First-principles data

When CdYCsSe3 (Cmcm) is measured, a = 4.239, b = 15.819, c = 11.064 Å (153 K, diffraction, on the paper's own axes). At the vdW-DF-cx level, CdYCsSe3 (Cmcm) shows a unit-cell parameter a of 4.224 Å, a b-axis length of 15.772 Å and a lattice parameter c of 11.004 Å.
According to r2SCAN+D3, Ga2Ru (Fddd) has a volume per atom of 13.8 Å^3/atom.
In the lab, SnPtMn (F-43m) shows a saturation moment per atom of 1.17 μB (C1b). At the GGA-PBE level, half-Heusler SnPtMn (F-43m) shows a net magnetization of 1.23 μB/atom.
Measurements on GaLiSe2 (Pna21) find a band gap of 3.57 eV. At the G₀W₀@r2SCAN, plus r2SCAN's shift by spin-orbit coupling level, GaLiSe2 (Pna21) (using the r²SCAN-relaxed structure) shows a theoretical VBM–CBM gap of 3.68 eV.
Measurements on CoBr2 (P-3m1) find a band gap of 3.0 eV (film, 1 layer, scanning tunnelling spectroscopy). At the PBE0 level, CoBr2 (P-3m1) (geometry from r2SCAN+U with rVV10 dispersion) shows a theoretical VBM–CBM gap of 4.29 eV.
At the PBE+D3 level, KZn4(BO3)3 (P2/c) shows an E_f of -1.95 eV per atom.
In experiments on EuTiO3 (Pm-3m), the C44 is 116.3 GPa (cubic perovskite, single crystal, 288 K, resonant ultrasound spectroscopy). At the GGA-PBE level, EuTiO3 (Pm-3m) shows a stiffness matrix element C33 of 326 GPa, a stiffness matrix element C44 of 92.5 GPa and a stiffness matrix element C66 of 92.5 GPa.
Experiment gives MnCO3 (R-3c) a volume of 10.29 Å³/atom (295 K, diffraction). According to revPBE+D3, rhodochrosite (MnCO3) (remark: D3 may have made this false) has a volume per atom of 10.4 Å^3/atom.
Experiment gives Fe2Se3O9 (phase not stated) a formation enthalpy of -1706.2 kJ/mol (298 K). According to HSE06+D3, Fe2Se3O9 (P63/m) (remark: D3 may have made this false) has an E_f of -1.12 eV per atom.
Measurements on ZrB12 (Fm-3m) find a = 7.408 Å (cubic). At the LDA level, ZrB12 (Fm-3m) shows a unit-cell parameter a of 7.309 Å.
In the lab, Fe (Im-3m) shows a saturation moment per atom of 2.2 μB (bcc, 0 K). At the revPBE level, bcc Fe (Im-3m) shows a net magnetization of 2.21 μB/atom.
According to SCAN, perovskite ScTbO3 has an E_f of -3.90 eV per atom.
In the lab, TaYBa2O6 (Fm-3m) shows a band gap of 4.6 eV (powder, diffuse reflectance). At the B3LYP level, TaYBa2O6 (Fm-3m) shows a theoretical VBM–CBM gap of 5.30 eV.
Measurements on Zn3P2 (P42/nmc) find a formation enthalpy of -160 kJ/mol (298 K, thermochemical tables). According to BEEF-vdW, with its ensemble's spread, α-Zn3P2 has an E_f of -0.21 eV per atom.
As measured, Sr (Fm-3m) has a = 6.084 Å (ccp, 298 K). At the rev-vdW-DF2 level, Sr (Fm-3m) shows a unit-cell parameter a of 5.938 Å.
In the lab, Al2MgO4 (Fd-3m) shows a formation enthalpy of -3.43 eV/atom (spinel, 298 K). According to B3LYP, Al2MgO4 spinel has an E_f of -3.34 eV per atom.